Computed values

| Compound | Space group | System | Method | Remark | Average volume per atom [Å3/atom] | experiment |
|---|---|---|---|---|---|---|
| BaO₂ (barium peroxide) | Cmcm | - | r2SCAN0 | - | 20.3 | BaO2 (I4/mmm): volume = 16.33 Å³/atom (diffraction) |
| WVS₃Se | P3m1 | ε_biax = +1% in the (0001) plane | rVV10 | - | 19.2 | - |
| fergusonite yttrium niobate | - | - | PBEsol | - | 12.1 | volume = 12.22 Å³/atom (diffraction) |
| MgSc₂CAs | P4/mmm | - | optB86b-vdW | - | 16.8 | - |
| H₃F₂ | P1 | under an applied pressure of 4.5 GPa | HSE06+D3(BJ) | - | 8.1 | - |
| Al4PAsSb2 | Cm | - | MACE-MPA-0 (machine-learned potential) | - | 25.5 | - |
| ZnHgAl | P4/nmm | - | r2SCAN+D3(BJ) | - | 18.2 | - |
| MgZnSi₂O₆ | I222 | - | SevenNet-0 (machine-learned potential) | - | 14.4 | - |
| Ba2IrAgN | P4/mmm | - | MACE-MPA-0 (machine-learned potential) | - | 27.0 | - |
| Pd₂InCu₃ | P4/mmm | - | PBEsol | - | 14.0 | - |
| HfWIn₄ | F4̄3m | - | HSE06 | - | 20.8 | - |
| Sn2SiGe2 | R3m | - | GFN1-xTB (tight binding) | - | 27.3 | - |
| Ag₆SbAsO₈ | P23 | - | LDA | - | 13.9 | - |
| CaNi₄O₈ | R3̄m | ε_biax = +1.5% in the (0001) plane | SevenNet-l3i5 (machine-learned potential) | - | 12.5 | - |
| Sr₂Cu₃AgTe₄ | C222 | - | r²SCAN | - | 25.4 | - |
| Sn₃TeSe₅ | R3 | - | rev-vdW-DF2 | - | 27.9 | - |
| BaRhCl₆ | R3̄m | - | r²SCAN | - | 25.3 | - |
| CsCl-type CsI | Pm-3m | at 1 GPa | vdW-DF | - | 46.9 | CsI (Pm-3m) at ambient pressure: volume = 47.62 Å³/atom (diffraction) |
| Pb₂Hg₂S₃Se | R3̄m | - | HSE06 | - | 24.1 | - |
| Li5AgCu4 | Cmmm | -1.5% uniaxial strain along [100] | LDA | - | 12.5 | - |
| ScCu₄Au | F4̄3m | - | LDA | - | 13.1 | - |
| Zn₂GeO₄ (zinc germanate) | I4̄2m | - | rigid-ion Morse (force field) | doubtful: it relaxed to a cell whose proportions differ from the given one's by over 8% | 13.1 | Zn2GeO4 (R-3): volume = 13.41 Å³/atom (diffraction) |
| Ba3Zn2 | P-3m1 | - | WC | - | 33.0 | - |
| ordered FeSi₀.₅Ge₀.₅ | P4/mmm | - | HSE06 | - | 10.7 | - |